With r2SCAN, we obtain for orthorhombic bismuth orthoborate (space group Pna2_1) a mean atomic volume of 15 Å3/atom. Experiment gives BiBO3 (P21/c) a volume of 13.07 Å³/atom (diffraction).

Calculations on trigonal BaFe2Si2O8 (space group P-3) with r2SCAN+U yield a mean atomic volume of 16 Å3/atom.

With HSEsol, we obtain for hexagonal RbAuTe (space group P6_3/mmc) a volumetric mass density of 6.93 g/cm³ and an energy above the convex hull of competing phases of -61 meV/atom.

Calculations on hexagonal CsZn2F5 (space group P-62m) with PBE yield a mean atomic volume of 17 Å3/atom.

Calculations on orthorhombic NaV2Br6 (space group Fdd2) (transition: Curie) with r2SCAN+U fit to orders, Monte Carlo yield a Curie temperature from exchange parameters fitted to energies of magnetic configurations of 63 K.

With r2SCAN+rVV10, we obtain for monoclinic K2AgAuI6 (space group C2/m) a net spin moment of 0.0 μB per atom.

With r2SCAN+U, we obtain for rhombohedral MgNiFe4O8 (space group R3m) a site magnetic moment (max.) of 3.97 μ_B, a magnetic polarization J of 0.94 T and a ferromagnetic stabilization energy relative to the lowest competing magnetic order of -121 meV per magnetic atom. Measurements on MgNiFe4O8 (alloy, Fd-3m) find a saturation moment per atom of 0.2132 μB (nanostructure, 5 K, SQUID saturation magnetization).

Calculations on CsNbN2 (space group I-42d) with r2SCANh yield a mean atomic volume of 21 Å3/atom.